Calculated properties

At the rev-vdW-DF2 level, a substitutional Cl impurity at the C site in rhombohedral TiNbCN (R3m) (14.3% Cl substitution) shows a density of states within about 0.4 eV of the Fermi level of 0.418 states/eV per atom. According to PBE0@PBE, the (010) facet of monoclinic barium selenite (P2$_1$/m) (8.5 Å thick film) has an electron affinity of 1.6 eV. At the PBE level, the (010) facet of orthorhombic AuGa (Pnma) (7.5 Å thick film) shows a work function of 4.3 eV. At the PBE+D3 level, monoclinic ordered Cd$_{0.25}$Zn$_{0.75}$O (Cm) shows a theoretical band gap of 0.4 eV. As measured, Cd0.25Zn0.75O (alloy, P63mc) has a band gap of 2.46 eV (film, near-band-edge luminescence). At the PBE level, the (111) facet of L12-ordered Fe$_3$Pt (6.5 Å thick film) shows a density of states within about 0.2 eV of the Fermi level of 1.376 states/eV per atom, a spin polarisation near the Fermi level of -67.42 % and a largest spin moment on one atom of 2.876 μB. At the PBEsol level, the (110) surface of Ta (Im-3m) (13.9 Å film) shows a density of states within about 0.2 eV of the Fermi level of 1.278 states/eV per atom. According to PBE0@PBE, the (100) facet of delta-zinc chloride (6.4 Å thick film) has an ionization energy of 8.9 eV. According to PBE+D3(BJ), the (11-20) surface of Ga2TeSe (R-3m) (7.9 Å film) has a work function of 4.5 eV.